We ran G0W0 from r²SCAN on Pd2MnSn [Fm-3m] (start: r²SCAN) and found that its lifetime of electrons at 2 eV by G0W0 is 5.9 fs, its inelastic mean free path of electrons at 2 eV by G0W0 is 1.6 nm, its lifetime of holes at 2 eV by G0W0 is 8.5 fs, its inelastic mean free path of holes at 2 eV by G0W0 is 2.2 nm, its inelastic mean free path of electrons at 5 eV by G0W0 is 1.5 nm and its ratio of majority to minority electrons' paths at 2 eV by G0W0 is 9.0.
When AlSb<sub>2</sub>Te(001) surface [P4/mmm] is calculated with r²SCAN+rVV10, the work function is 4.54 eV.
We ran PBEsol, for the best-conducting or the mean polarisation on Ca2YSe3 [P-3m1] (wavelength: 633, thickness: 10) and found that its energy of the lowest plasmon for the best-conducting or the mean polarisation is 1.60 eV and its photon energy at which transitions between bands give an ε2 of 1 for the best-conducting or the mean polarisation is 0.85 eV.
When La<sub>2</sub>ZnBi<sub>4</sub> [P-4m2] is calculated with r²SCAN+rVV10, the net moment is 0.00 μB per atom.
We ran DFT-r2SCAN on Hf<sub>4</sub>AlP(312) surface [I422] and found that its surface energy is 2.17 J/m².
We ran HSE06+D3 on CdInSbTe [R3m] and found that its volume is 33.5 Å³ per atom.
We ran r²SCAN with the gap of HSE06, with independent particles on 1T-TiS<sub>2</sub> (gap: HSE06, wavelength: 248, period: 100, width: 30, height: 150) and found that its film's refractive index n at 248 nm is 2.68 and its film's extinction coefficient k at 248 nm is 2.12.
We ran DFT-HSE06 on orthorhombic BaI2 [Pnma] and found that its theoretical least direct gap is 4.16 eV.
When AgZn<sub>2</sub>BO<sub>4</sub> [I-42m] is calculated with DD-r²SCANH with spin-orbit coupling, the theoretical band gap is 2.97 eV.
When ordered Mg<sub>0.75</sub>Hg<sub>0.25</sub>Te [I-42m] is calculated with r²SCAN+rVV10, the net moment is 0.00 μB per atom.
We ran DFT-r2SCAN on GdRu<sub>2</sub>Al<sub>10</sub> [Cmcm] and found that its net moment is 0.00 μB per atom.
We ran DFT-r2SCAN on Y<sub>3</sub>InO<sub>6</sub>(111) surface [Ia-3] and found that its surface energy is 1.01 J/m².
When Ra<sub>3</sub>Ir<sub>2</sub>O<sub>9</sub> [R-3c] is calculated with DFT-r2SCAN, the largest atomic moment is 0.95 μB, the magnetisation is 0.00 T and the lead of parallel spins over the best other order is -76 meV per magnetic atom.
When InAl<sub>2</sub>F<sub>9</sub>(01-12) surface [P-3c1] is calculated with DFT-r2SCAN, the ionization potential is 8.88 eV.
When the (111) surface of K2LiBO3 [C2] is calculated with DFT-r2SCAN, the surface energy is 0.52 J/m².
When YNi<sub>3</sub>Si<sub>2</sub>(20-21) surface [P6/mmm] is calculated with DFT-r2SCAN, the work function is 4.01 eV.
When Ni<sub>5</sub>GeO<sub>4</sub>(BO<sub>3</sub>)<sub>2</sub>(010) surface [Pnma] is calculated with r²SCAN+U, the surface energy is 1.46 J/m².
When LaPdSn [Pnma] is calculated with r²SCAN+rVV10, the density is 8.29 g/cm³, the energy above competing phases is 19 meV/atom, the cohesive energy is 5.00 eV/atom and the states at Fermi level is 0.79 per eV per atom.
When ordered Mg<sub>0.2</sub>Zn<sub>0.8</sub>O [Cmc2<sub>1</sub>] (temperature: 300) is calculated with DFT-HSE06, the lattice thermal conductivity in its best direction at 300 K by the Boltzmann equation in HSE06 is 32.35 W/(m K), the mean lattice thermal conductivity with one isotope of each element at 300 K by the Boltzmann equation in HSE06 is 29.38 W/(m K), the share of the heat-carrying phonons' scattering that is by four-phonon collisions at 300 K by the Boltzmann equation in HSE06 is 7.3 %, the free path beyond which half of the heat is carried at 300 K by the Boltzmann equation in HSE06 is 191.4 nm, the lattice thermal conductivity along a at 300 K by the Boltzmann equation in HSE06 is 23.73 W/(m K) and the lattice thermal conductivity along b at 300 K by the Boltzmann equation in HSE06 is 27.01 W/(m K).
When Ca<sub>4</sub>Nb<sub>2</sub>O<sub>9</sub> [P-3c1] is calculated with DFT-r2SCAN, the density is 4.04 g/cm³, the energy above competing phases is 11 meV/atom and the cohesive energy is 6.35 eV/atom.
We ran DFT-HSE06 on Li<sub>3</sub>VCl<sub>6</sub> [C2] and found that its theoretical band gap is 2.91 eV.
When GeVO2 [R-3m] is calculated with DFT-r2SCAN, the shear modulus is 64 GPa and the Young's modulus is 166 GPa.
As measured, YGa2 (P6/mmm) has a formation enthalpy of -204.3 kJ/mol, or -0.7058 eV/atom (powder, high-temperature direct synthesis calorimetry). When YGa<sub>2</sub> [P6/mmm] is calculated with DFT-PBEsol, the energy of formation is -0.72 eV per atom.
We ran DFT-r2SCAN on Sc<sub>2</sub>AsS [I4<sub>1</sub>/amd] and found that its net moment is 0.00 μB per atom.
When Dy<sub>4</sub>MgS<sub>7</sub> [Cm] is calculated with DFT-HSE06 (remark: 4f levels left out), the theoretical least direct gap is 2.17 eV.
We ran DFT-HSE06 on CdAlSbTe [Pmn21] and found that its theoretical band gap is 1.75 eV.
When Y<sub>2</sub>Ni<sub>3</sub>Rh [R-3m] is calculated with DFT-r2SCAN, the energy of formation is -0.49 eV per atom.
We ran a calculation of effective masses (r²SCAN on HSE06's structure, without spin-orbit coupling) on BaSe<sub>3</sub> [P-42<sub>1</sub>m] and found that its holes' distance to the next band at their edge is 0.00 eV.
When HgAs2O6 [P-31m] is calculated with DFT-HSE06, the theoretical least direct gap is 3.44 eV.
We ran DFT-r2SCAN on Cr<sub>5</sub>B<sub>3</sub>(112) surface [I4/mcm] (spin-restricted) and found that its surface energy is 3.55 J/m².
We ran DFT-HSE06 on tetragonal BaO2 [I4/mmm] and found that its theoretical least direct gap is 3.82 eV and its theoretical band gap with spin-orbit coupling is 3.81 eV.
We ran r²SCAN+rVV10 on the (110) surface of KPbPS4 [Pnma] and found that its surface energy is 0.30 J/m².